Volume, by material and method

C4H12CuN2O6 (C2/c)
- calculated, HSE06+D3(BJ): 8.17 Å³/atom
- calculated, r2SCAN+D3(BJ): 7.959 Å³/atom
- calculated, vdW-DF-C09: 7.647 Å³/atom
- calculated, r2SCAN+rVV10: 7.89 Å³/atom
- calculated, rVV10: 8.168 Å³/atom
- measured: 8.51 Å³/atom (diffraction)

Sm3Ir2Si2 (Cmcm)
- calculated, DFT-r2SCAN: 20.8 Å³/atom
- measured: 20.58 Å³/atom (diffraction)

Li2BaMg2Ge2 (R-3m)
- calculated, DFT-r2SCAN: 22.81 Å³/atom
- calculated, rev-vdW-DF2: 22.62 Å³/atom
- calculated, PET-OMAD-S (machine-learned potential): 22.3 Å³/atom
- calculated, DFT-PBEsol: 22.27 Å³/atom
- calculated, DFT-HSE06: 22.8 Å³/atom
- calculated, r2SCAN+rVV10: 22.58 Å³/atom
- calculated, DFT-PBE: 23.06 Å³/atom
- calculated, DFT (LDA): 21.59 Å³/atom
- measured: 22.88 Å³/atom (298 K, diffraction)

EuTe (Fm-3m)
- calculated, MACE-MPA-0 (machine-learned potential): 34.74 Å³/atom
- calculated, r2SCAN+rVV10: 34.13 Å³/atom
- calculated, DFT-PBEsol: 32.35 Å³/atom
- calculated, PET-OMat-S (machine-learned potential): 35.2 Å³/atom
- measured: 35.68 Å³/atom (diffraction)

BaC4O4 (I4/mcm)
- calculated, r2SCAN+rVV10: 13.74 Å³/atom
- calculated, DFT-HSE06: 14.14 Å³/atom
- calculated, PBE0: 14.12 Å³/atom
- calculated, HSEsol: 13.62 Å³/atom
- calculated, DFT-r2SCAN: 14 Å³/atom
- measured: 13.94 Å³/atom (diffraction)

Cs3Cr2I9 (P63/mmc)
- calculated, r2SCAN+U+rVV10: 40.18 Å³/atom
- measured: 40.33 Å³/atom (diffraction)

C5H9ErN2O8 (C2221)
- calculated, r2SCAN+rVV10: 9.99 Å³/atom
- measured: 10.30 Å³/atom (290 K, diffraction)
- measured: 10.30 Å³/atom (296 K, diffraction)

K3GdSi2O7 (P63/mcm)
- calculated, DFT-r2SCAN: 15.85 Å³/atom
- measured: 15.82 Å³/atom (diffraction)

Eu2Zn2P3 (C2/m)
- calculated, DFT-r2SCAN: 20.72 Å³/atom
- calculated, DFT-PBE: 20.77 Å³/atom
- calculated, r2SCAN+rVV10: 20.39 Å³/atom
- calculated, PBE+U: 21.64 Å³/atom
- measured: 21.38 Å³/atom (200 K, diffraction)

orthorhombic LaMnO3
- calculated, DFT-PBEsol: 11.66 Å³/atom
- calculated, PBE+U: 12.81 Å³/atom
- calculated, PET-OMat-S (machine-learned potential): 12.72 Å³/atom
- calculated, r2SCAN+rVV10: 11.89 Å³/atom
- calculated, DFT-r2SCAN: 12.02 Å³/atom
- calculated, DFT-HSE06: 12.32 Å³/atom
- calculated, DFT-PBE: 12.26 Å³/atom
- calculated, r2SCAN+U+rVV10: 12 Å³/atom
- measured: 12.12 Å³/atom (diffraction)

C15H13Cl4N3Zn (Imm2)
- calculated, r2SCAN+rVV10: 12.07 Å³/atom
- measured: 12.54 Å³/atom (293 K, diffraction)

La9Sb16Br3 (P63/m)
- calculated, r2SCAN+rVV10: 30.52 Å³/atom
- measured: 30.14 Å³/atom (293 K, diffraction)